Pb4SSeTe2(010) slab (C2/m, no. 12), 6.6 Å film by PBEsol => γ_surf 0.54 J/m²
LuAu2In (Fm-3m, no. 225), Ag_In defect, 1 in 8 by PBE => a 6.921 Å, average bond length at the dopant site (8 nearest neighbors) 2.983 Å, per-atom volume change ΔV/V0 -0.461 %
Al6P2NAs3 (P31m, no. 157) by LDA => V/N 18.9 Å³/atom
rock salt KF(001) slab, 10.8 Å film by HSE06@PBE => computed minimum direct band gap 7.102 eV [lab value: bulk KF (Fm-3m): band gap 10.9 eV]
stishovite (SiO2) (P42/mnm), (110) surface, 15.0 Å film by PBE => ⟨dNN⟩ 1.759 Å, film thickness t from the outermost nuclear positions 14.43 Å, shortest interatomic distance 1.689 Å
Sn3Ge2 (P4/mbm), (100) surface, 4.0 Å film by PBE => γ_surf 0.34 J/m²
ZrCo2 (Fd-3m) by PBEsol => mean density of states in a window of roughly ±0.4 eV centred on EF 1.241 states/eV per atom
SnSi3CGe3 (Pm, no. 6) by MACE-MPA-0 (machine-learned potential) => K0 65 GPa
LiC (Immm, no. 71) by r2SCAN => computed maximum gap around the Fermi energy 3.678 eV, computed energy of the lowest unoccupied state relative to the highest occupied state 3.678 eV
Fe2CoNi (Pmmm, no. 47) by EAM (force field) => K0 140 GPa
rock-salt YSb (Fm-3m), neutral Y vacancy, 32-atom cell by PBEsol => mean density of states in a window of roughly ±0.4 eV centred on EF 0.292 states/eV per atom
GeSi5 (Imm2), (100) surface, 5.8 Å film, hydrogen-capped by LDA (remark: doubtful: it includes the strain energy of another functional's geometry) => surface formation energy with respect to the bulk and H2 molecules 0.134 J/m²
ZnCd2Hg3S3Te3 (Cm, no. 8) by PET-OMat-S (machine-learned potential) => transverse wave speed cT in a polycrystalline solid 1.555 km s⁻¹, Debye temperature from elastic constants 166.4 K
hydrophilite (CaCl2), (010)-oriented surface, 16.2 Å film by PBE => γ_surf 0.23 J/m²
NbMo2S3Se3 (P3m1) by SCAN => mean density of states in a window of roughly ±0.4 eV centred on EF 0.246 states/eV per atom
Al3P2As (P3m1), Ga substituting for Al (next to 4 P), 1 in 12 by PBE (remark: doubtful: it includes the strain energy of another functional's geometry) => substitution energy E_sub 0.48 eV
Ag, (0001) film, about 7 Å thick, with Co for the outermost Ag by PBEsol => total magnetic moment per atom 1.24 Bohr magnetons per atom
In2S3 (Imm2, no. 44) by PBE => V/N 28.0 Å³/atom [lab value: In2S3 (R-3c): volume 21.83 Å³/atom (diffraction)]
SnSiS4 (I-4, no. 82) by PBE => mixing energy relative to SnS2 and SiS2 in the I-42d structure -17.79 meV/atom
AlGaF6 (R-3, no. 148) by PBE0 => computed bandgap 9.00 eV
Lu4SO5 (C2, no. 5) by PBEsol => electron band mass 0.36 mₑ
Hf2ZrS5Se (P3m1), Cl substituting for Se, 1 in 4 by LDA (remark: doubtful) => net spin magnetic moment per cell 0.044 μ_B, max. atomic spin moment ms 0.005 μ_B
rock salt ScP, neutral H_i defect, 32-atom cell by PBE => max. displacement of host atoms 0.091 Å
InSb(010) slab (Pmmn, no. 59), 15.0 Å film by PBE => ⟨dNN⟩ 3.035 Å, film thickness t from the outermost nuclear positions 12.31 Å, shortest interatomic distance 3.001 Å